Simulation summary

[DFT-PBEsol] LiInS2, (11-20) slab, film thickness ~8 Å, plane indexed on the ordered lattice, Te replacing the outermost S atoms: electron affinity = 3.94 eV
[DFT (LDA)] Ni2GeSi, (100) film, about 9 Å thick, with Sn for the outermost Ge: mean distance to the nearest neighbour = 2.311 Å, height between the outermost atoms = 8.671 Å, distance from a replaced site to the nearest atom of the rest of the film = 2.535 Å
[DFT-PBEsol] GeSi15 [Amm2], P substituting for Si (site 10 of 11), 1 in 30: substitution energy = 0.12 eV
[DFT (LDA)] NbRu2Al [#225], (110) surface plane, slab thickness = 6.4 Å: surface energy = 2.90 J/m2
[DFT-PBEsol] Ta4WC5 [#71], (010) surface plane, slab thickness = 6.6 Å: mean distance to the nearest neighbour = 2.135 Å, distance between the film's outermost nuclei = 4.613 Å, shortest distance between two atoms = 1.998 Å
[DFT (LDA)] C49 TiSi2 [#63], (001) surface plane, slab thickness = 10.6 Å: mean distance to the nearest neighbour = 2.445 Å, distance between the film's outermost nuclei = 9.043 Å, shortest distance between two atoms = 2.347 Å
[DFT-PBE] NaCrSe2 [R-3m]: largest spin moment on one atom = 2.828 μB; vs experimental value: ordered moment = 2.3 μB (for Cr, neutron diffraction)
[PET-OMAD-S (machine-learned potential)] TaNbN [#8]: formation energy = -1.08 eV/atom
[DFT (LDA)] In2SeS [#186], 2D form, 3 ML (remark: doubtful): ionization energy = 6.15 eV
[optB88-vdW] Zr2Ti2Mg3Cd [#107], Ta-on-Zr substitution (site 2 of 2), with 10% tantalum: density of states within about 0.4 eV of the Fermi level = 0.711 states/eV per atom
[DFT (LDA)] BiSbTe3, Se-on-Te substitution (next to 2 Bi and 1 Sb) in a sheet, 1 out of 12: theoretical widest gap near the Fermi level = 0.700 eV, theoretical gap between filled and empty levels = 0.700 eV
[PBEsol+D3(BJ)] α-Al2O3, (0001) surface plane, slab thickness = 6.6 Å: theoretical band gap = 4.99 eV; vs experimental value: bulk Al2O3 (α, R-3c): band gap = 8.8 eV (direct)
[MACE-MPA-0+D3(BJ) (machine-learned potential)] gamma-Ca3P2O8: volume = 11.5 Å³/atom; vs experimental value: volume = 11.42 Å³/atom (diffraction)
[DFT-PBEsol] TaAs [#109], (100) surface plane, slab thickness = 8.6 Å: work function = 4.83 eV
[r2SCAN+D3(BJ)] W2Mo2S7Te [#156]: lattice constant a = 3.211 Å, lattice constant c = 25.17 Å
[DFT-PBE] tetragonal LaC2 [I4/mmm], (110) surface, 14.0 Å film: mean distance to the nearest neighbour = 1.744 Å, distance between the film's outermost nuclei = 11.24 Å, shortest distance between two atoms = 1.288 Å
[DFT-PBEsol] MnN2O6 [#205], Cr-on-Mn substitution, 1 out of 4: net spin moment of the cell = 17 μB, largest spin moment on one atom = 4.450 μB
[SevenNet-l3i5 (machine-learned potential)] Ni3Ag3Sn2 [#115] (remark: doubtful: it relaxed to a cell whose proportions differ from the given one's by over 8%): elastic constant C44 = 31.23 GPa, Poisson's ratio (Hill average) = 0.406
[DFT-PBE] AuCu3OS [#160]: lattice constant a = 6.561 Å, lattice constant c = 8.488 Å, density = 6.858 g/cm³, mean distance to the nearest neighbour = 1.952 Å, shortest distance between two atoms = 1.871 Å
[DFT-r2SCAN] tetrataenite (NiFe), (110) surface plane, slab thickness = 3.5 Å: density of states within about 0.2 eV of the Fermi level = 0.902 states/eV per atom, spin polarisation near the Fermi level = -67.85 %, largest spin moment on one atom = 3.092 μB
[DFT-PBE] In4AsSb3 [Amm2]: volume = 34.8 Å³/atom
[DFT-PBE] Ga3P2As [#119], (100) surface plane, slab thickness = 7.8 Å (remark: doubtful: it includes the strain energy of another functional's geometry): surface energy = 0.66 J/m2
[PBE0] Hf3GeO8 [#12]: theoretical band gap = 4.62 eV
[vdW-DF-cx] CdZn5S6 [P3m1], As substituting for S (site 1 of 6), 1 in 18 (remark: doubtful: it includes the strain energy of another functional's geometry): substitution energy = 2.73 eV